Sn5S2Se2Te (R3m), +2.4% biaxial strain in the (10-10) plane, other dimensions held | PET-OMat-S (machine-learned potential) | lowest optical phonon at the zone centre (negative if imaginary) 24.79 cm⁻¹
Ca₃Al₂As₄ (C2/c), under biaxial strain of +2.4% in the (010) plane, other dimensions fixed | HSE | lowest optical phonon at the zone centre (negative if imaginary) 51.46 cm⁻¹
Li₃Ga (Fm3̄m), (110) biaxial strain, ε = -2.4% | PET-OMat-S (machine-learned potential) | lowest optical phonon at the zone centre (negative if imaginary) 203.4 cm⁻¹
BeCdGe₂As₄ (I4̄) | GGA-PBEsol | lowest optical phonon at the zone centre (negative if imaginary) 63.61 cm⁻¹ | mean lattice thermal conductivity at 300 K 12.81 W/(m K) | lattice thermal conductivity across the c axis at 300 K 13.66 W/(m K) | lattice thermal conductivity along the c axis at 300 K 11.12 W/(m K) | mean lattice thermal conductivity at 300 K with a single isotope of each element 13.22 W/(m K)
SiC (Cmmm) | PBEsol+D3(BJ) | lowest optical phonon at the zone centre (negative if imaginary) 228.8 cm⁻¹
SnTi₃CGe₃ (P3m1) | HSE | lowest optical phonon at the zone centre (negative if imaginary) -94.01 cm⁻¹
Zr3TiN (Pm-3m) | WC | lowest optical phonon at the zone centre (negative if imaginary) 164.8 cm⁻¹
CaSn₂Se₃ (Immm), strained +0.75% in shear between [001] and [010] | PET-OMat-S+D3(BJ) (machine-learned potential) | lowest optical phonon at the zone centre (negative if imaginary) 48.16 cm⁻¹
Rb2PbGeBr6 (R-3), at 3 GPa | r²SCAN | lowest optical phonon at the zone centre (negative if imaginary) 12.38 cm⁻¹ | mean electronic relative permittivity 5.122 | long-wavelength refractive index (mean over directions) 2.263
Al4NP2As (R3m) | LDA | lowest optical phonon at the zone centre (negative if imaginary) 69.49 cm⁻¹
MnPd2Pb (Fm-3m) | GGA-PBEsol | lowest optical phonon at the zone centre (negative if imaginary) 96.78 cm⁻¹
InGa₅N₆ (P3m1) | MACE-MPA-0+D3(BJ) (machine-learned potential) | lowest optical phonon at the zone centre (negative if imaginary) 59.32 cm⁻¹
CdTl₄P₄S (R3m), pressurized to 0.5 GPa | SevenNet-l3i5 (machine-learned potential) | lowest optical phonon at the zone centre (negative if imaginary) 25.35 cm⁻¹
InAlP2 (Pmm2) | GGA-PBEsol | lowest optical phonon at the zone centre (negative if imaginary) 52.29 cm⁻¹ | mean lattice thermal conductivity at 300 K 24.15 W/(m K) | mean lattice thermal conductivity at 300 K with a single isotope of each element 24.20 W/(m K)
Bi₂O₂Se (I4/mmm), under uniaxial strain of -0.5% in the [100] direction | GGA-PBEsol | lowest optical phonon at the zone centre (negative if imaginary) 53.65 cm⁻¹ | mean lattice thermal conductivity at 300 K 2.691 W/(m K) | lattice thermal conductivity across the c axis at 300 K 3.239 W/(m K) | lattice thermal conductivity along the c axis at 300 K 1.595 W/(m K) | mean lattice thermal conductivity at 300 K with a single isotope of each element 2.711 W/(m K); vs measured: unstrained Bi2O2Se (I4/mmm): thermal conductivity = 1 W/(m K) (polycrystal, 295 K, measured total); unstrained Bi2O2Se (I4/mmm): thermal conductivity = 1.74 W/(m K) (single crystal, in the basal plane, 300 K, frequency-domain thermoreflectance), thermal conductivity = 0.92 W/(m K) (single crystal, along c, 300 K, frequency-domain thermoreflectance)
MoNb₂Si₂ (P4/mbm) | GGA-PBEsol | lowest optical phonon at the zone centre (negative if imaginary) 129.5 cm⁻¹ | resistivity from phonons at 300 K (in the basal plane) 34.40 μΩ cm | resistivity from phonons at 300 K (along c) 60.84 μΩ cm | electron-phonon coupling constant λ 0.524 | electrons' mean free path at 300 K 3.678 nm